Mn$_{2}$CoSn (space group F-43m) / PBE / volumetric mass density: 8.293 g/cm^3 / nearest-neighbor distance averaged over all atoms: 2.654 Å / unit-cell edge length a: 6.129 Å / mean bond length between the Sn site and its 8 nearest neighbours: 2.654 Å; vs experiment: a = 6.059 Å (polycrystal, powder XRD)